HSE06 gives portlandite Ca(OH)2 a calculated Eg^dir of 6.13 eV.
r²SCAN predicts that Sr2Cu2Al [Immm] has a mass density of 4.37 g/cm³, a ΔE vs. competing phases of 60 meV per atom, a cohesion energy of 3.14 eV atom⁻¹ and a total DOS at the Fermi energy of 0.55 per eV per atom.
In experiments on IrSn2 (Fm-3m), the volume is 21.22 Å³/atom (diffraction). r²SCAN gives IrSn2 [Fm-3m] a V/N of 21.5 A^3/atom.
r²SCAN predicts that Co2NiPt3 [Cmmm] has a maximum atomic magnetic moment μ_max of 2.22 μ_B, a magnetization of 0.91 T, a magnitude of the spin polarization at the Fermi level of 59 % and an energy of the lowest non-ferromagnetic order relative to the ferromagnetic state of 30 meV per magnetic atom.
r²SCAN gives LiCaCuSi [Pmmn] a ΔEf of -0.33 eV atom⁻¹.
HSE06 predicts that Zn3WO6 [Pa-3] has a calculated E_gap of 4.16 eV.
r²SCAN predicts that BaGdO2 [R-3m] has a mass density of 7.81 g/cm³, a ΔE vs. competing phases of 90 meV per atom, a cohesion energy of 5.89 eV atom⁻¹ and a total DOS at the Fermi energy of 0.30 per eV per atom.
r²SCAN gives MnRuTe4 [P2/m] a maximum atomic magnetic moment μ_max of 4.07 μ_B, a magnetization of 0.00 T, a magnitude of the spin polarization at the Fermi level of 0.00 % and an energy of the lowest non-ferromagnetic order relative to the ferromagnetic state of -34 meV per magnetic atom.
r²SCAN predicts that YNi4Ge [Cccm] has a V/N of 13.7 A^3/atom.
r²SCAN predicts that the (11-20) WOs3Ir3 surface [P6_3/m] has a WF of 4.82 eV.
r2SCAN+rVV10 gives Rb2ClF·2H2O [Pmm2] a ΔEf of -1.65 eV atom⁻¹.
r²SCAN predicts that Mg3Zn16AlO(OH)20F19 [P1] has a G-modulus of 46 GPa and a modulus of elasticity in tension of 121 GPa.
r²SCAN gives Sc4Nb4PbC6 [P2/m] a magnetic moment of 0.00 Bohr magnetons per atom.
r²SCAN gives Tb2Ir3Si [P6_3/mmc] a V/N of 17.3 A^3/atom.
r²SCAN gives Y3Ni25 [P-3m1] a calculated E_gap of 0.00 eV.
GGA-PBEsol predicts that Y7InN7 [P4/mmm] has a mass density of 6.15 g/cm³, a ΔE vs. competing phases of 63 meV per atom and a total DOS at the Fermi energy of 0.12 per eV per atom.
GGA-PBEsol predicts that Mg5Pt6In [P4/mmm] has a ΔEf of -0.75 eV atom⁻¹.
r2SCAN+rVV10 predicts that the (001) surface of Lu3Ru2In [Cmcm] has a WF of 3.14 eV.
r2SCAN+U gives K2CuNiO4 [Pmn21] a V/N of 17.2 A^3/atom.
HSE06 predicts that Te2O5 [P2_1] has a calculated Eg^dir of 3.42 eV and a calculated band-gap energy (incl. SOC) of 3.21 eV.
RPBE predicts that the (001) MnPd2Cd surface [P2/m] has a RPBE ΔE_ads(*H) of 0.06 eV.
r²SCAN predicts that La6WN8 [Fm-3m] has a mass density of 7.01 g/cm³, a ΔE vs. competing phases of 170 meV per atom and a cohesion energy of 5.98 eV atom⁻¹.
r²SCAN gives the (114) NiB surface [I4_1/amd] (NM calculation) a surface energy per unit area of 1.87 J m-2.
r²SCAN predicts that Ba7Ta6O21 [P6_3mc] has a V/N of 14.3 A^3/atom.
r2SCAN+rVV10 gives Zn [R-3m] an A({0001})/A_total from the Wulff construction of 35 %.
r²SCAN predicts that the (123) surface of Be2SnSiAs4 [I-4] (remark: may be polar) has a surface energy per unit area of 0.98 J m-2.
DD-r2SCANH with spin-orbit coupling predicts that Mg4W3TeO16 [P2] has a calculated E_gap of 5.59 eV.
r²SCAN gives MgMo9Zn7Al18Ge [P1] a ΔEf of -0.28 eV atom⁻¹.
In the lab, Cu2HgGeS4 (I-42m) shows a volume of 19.84 Å³/atom (diffraction). r²SCAN gives stannite Cu2HgGeS4 [I-42m] a V/N of 19.9 A^3/atom.
r²SCAN predicts that CsSc3Th2Se6 [R-3m] has a mass density of 6.64 g/cm³, a cohesion energy of 5.08 eV atom⁻¹ and a total DOS at the Fermi energy of 0.722 per eV per atom.
r2SCAN+U predicts that Ti3SnO8 [Pmma] has a mass density of 4.49 g/cm³ and a ΔE vs. competing phases of 37 meV per atom.
the study of adsorption in BEEF-vdW (on RPBE's structures) predicts that the (312) Ti4GeSi7 surface [I2_12_12_1] has a standard deviation of the hydrogen adsorption energy over the BEEF-vdW ensemble of 0.06 eV, a standard deviation of the nitrogen adsorption energy over the BEEF-vdW ensemble of 0.24 eV and a BEEF-vdW ensemble uncertainty in the adsorption energy difference between H and N of 0.25 eV.